## WGeSi (space group I4mm, #107)
PET-OMAD-S (machine-learned potential) results
lowest optical phonon at the zone centre (negative if imaginary): 183.3 cm⁻¹

## (110) NiFe2Si surface (space group F-43m, #216), 3.9 Å slab
DFT (PBE) results
remark: doubtful: it includes the strain energy of another functional's geometry
surface energy: 2.02 J/m²

## (010) beta-gold monoselenide surface, 7.5 Å slab
DFT (PBEsol) results
mean distance to the nearest neighbour: 2.474 Å
distance between the film's outermost nuclei: 5.361 Å
shortest distance between two atoms: 2.416 Å

## InGaS2 (space group R3m), sheet, 1 layer
PBE+D3 results
calculated band gap: 2.02 eV

## Zn3CdMg2O6 (space group C2, #5)
PBE+D4 results
hole mass (harmonic mean over directions): 0.602 m_e

## CaF2, (111) film, about 9 Å thick
DFT-LDA results
electron affinity: 1.48 eV

## (110) Zn2CuMn surface (space group P4/mmm, #123), 7.7 Å slab
DFT (PBE) results
net magnetic moment: 0.80 μB per atom

## (001) LaAsO3 surface (space group P2_1/m, #11), 18.2 Å slab
PET-OMat-S (machine-learned potential) results
surface energy: 0.43 J/m²

## AlN, (11-20) film, about 11 Å thick, with Ga for the outermost Al
DFT (PBE) results
ionization potential: 6.03 eV

## orthorhombic zinc silicon nitride (space group Pna2_1, #33)
DFT (PBE) results
lattice constant a: 5.283 Å
lattice constant b: 6.310 Å
lattice constant c: 5.072 Å
observed: a = 5.246, b = 6.28, c = 5.022 Å (powder XRD, on the paper's own axes)

## HfSeTe (space group P3m1, #156), 2D form, 2-layer-thick film
PBE+D3(BJ) results
density of states within about 0.2 eV of the Fermi level: 0.221 states/eV per atom

## (001) delta-hafnium nitride surface, 4.5 Å slab
PBE+rVV10L results
work function: 3.04 eV
observed: HfN (Fm-3m): work function 3.7 eV

## Al4P3Sb (space group R3m), (11-20) surface, 4.0 Å film
DFT (PBEsol) results
mean distance to the nearest neighbour: 2.338 Å
distance between the film's outermost nuclei: 3.111 Å
shortest distance between two atoms: 2.291 Å

## Sn2Ge2Se2STe (space group Pm, #6)
rev-vdW-DF2 results
mean electron effective mass: 0.30 electron masses

## NiAsSe3 (space group C2/m, #12)
rev-vdW-DF2 results
mean distance from Ni to its 6 nearest neighbours: 2.412 Å

## Ga2In3Al3N8 (space group Cm, #8)
revPBE+D3(BJ) results
remark: doubtful: it includes the strain energy of another functional's geometry
energy of mixing from In3GaN4 and Al3GaN4 in the Pm structure: 53.41 meV/atom